SnGe in C2/m, +1.5% biaxial strain in the (010) plane; rSCAN (remark: doubtful); mean magnitude of the group velocity on the Fermi surface: 9.170 10⁵ m/s
CuCo in R$\bar{3}$m, lattice fixed to that of RhCo; PBEsol; mean magnitude of the group velocity on the Fermi surface: 3.175 10⁵ m/s; spin polarisation near the Fermi level: -69.50 %; max. atomic spin moment m$_s$: 1.699 μ_B
MgGePBi in R3m, at 4 GPa; PBE; mean magnitude of the group velocity on the Fermi surface: 8.658 10⁵ m/s
TiS in P63mc; PBEsol; mean magnitude of the group velocity on the Fermi surface: 1.754 10⁵ m/s; total-energy difference E − E_R$\bar{3}$m: 421.3 meV per atom
PbSn in Pm$\bar{3}$m; r2SCAN (remark: doubtful); mean magnitude of the group velocity on the Fermi surface: 12.05 10⁵ m/s; total-energy difference E − E_P4/mmm: -4.59 meV per atom
In2Al in I4/mmm; PBEsol (remark: doubtful); mean magnitude of the group velocity on the Fermi surface: 10.15 10⁵ m/s
fcc aluminium; PBEsol (remark: doubtful); mean magnitude of the group velocity on the Fermi surface: 14.16 10⁵ m/s
CdSnS$_2$ in P4mm, at 2 GPa; rev-vdW-DF2; mean magnitude of the group velocity on the Fermi surface: 4.110 10⁵ m/s
Mo$_2$Ni in Fm$\bar{3}$m; WC (remark: doubtful); mean magnitude of the group velocity on the Fermi surface: 3.528 10⁵ m/s
GaBAsSb in R3m; revTPSS; mean magnitude of the group velocity on the Fermi surface: 9.287 10⁵ m/s
alpha-manganese monotelluride, (0001) plane strained biaxially by -3%; PBEsol; mean magnitude of the group velocity on the Fermi surface: 3.440 10⁵ m/s; max. atomic spin moment m$_s$: 3.826 μ_B; vs measured: unstrained MnTe (NiAs type, P63/mmc): ordered moment 5 μB (for Mn)
PtSe in P6$_3$/mmc; PBEsol (remark: doubtful); mean magnitude of the group velocity on the Fermi surface: 5.636 10⁵ m/s
Heusler FeCo$_2$Si, (001) plane strained biaxially by -0.5%; PW91; mean magnitude of the group velocity on the Fermi surface: 2.432 10⁵ m/s; max. atomic spin moment m$_s$: 2.636 μ_B; vs measured: unstrained FeCo2Si (L2_1 full Heusler, Fm-3m): ordered moment 2.6 μB (for Fe, 300 K, XMCD at L2)
zirconium(IV) selenide (ZrSe$_2$) in Fm$\bar{3}$m; PBE; mean magnitude of the group velocity on the Fermi surface: 3.281 10⁵ m/s
MgZnTe$_2$ in R$\bar{3}$m; PBEsol; mean magnitude of the group velocity on the Fermi surface: 4.535 10⁵ m/s
SrSnSi$_2$ in P4/mmm, at 0.5 GPa; r2SCAN (remark: doubtful); mean magnitude of the group velocity on the Fermi surface: 6.645 10⁵ m/s
cesium monosilicide (CsSi) in Cmcm; PBEsol (remark: doubtful); mean magnitude of the group velocity on the Fermi surface: 2.995 10⁵ m/s
NiAg in Cmmm; revTPSS; mean magnitude of the group velocity on the Fermi surface: 3.290 10⁵ m/s; max. atomic spin moment m$_s$: 0.353 μ_B
AgScOSe in Pmm2, lattice fixed to that of AgAlOSe; PBE+D3(BJ); mean magnitude of the group velocity on the Fermi surface: 7.387 10⁵ m/s
TlGaBi$_2$ in P4/mmm; optB86b-vdW (remark: doubtful); mean magnitude of the group velocity on the Fermi surface: 6.328 10⁵ m/s
L12 LuAl$_3$, lattice fixed to that of LuGa$_3$; PBE (remark: doubtful); mean magnitude of the group velocity on the Fermi surface: 6.766 10⁵ m/s
Li$_2$InMg in Fm$\bar{3}$m, at 2 GPa; LDA (remark: doubtful); mean magnitude of the group velocity on the Fermi surface: 10.20 10⁵ m/s
LiErSe2 in R-3m; LDA; mean magnitude of the group velocity on the Fermi surface: 0.351 10⁵ m/s; max. atomic spin moment m$_s$: 2.621 μ_B
NiCoO$_2$ in R$\bar{3}$m; r2SCAN; mean magnitude of the group velocity on the Fermi surface: 3.956 10⁵ m/s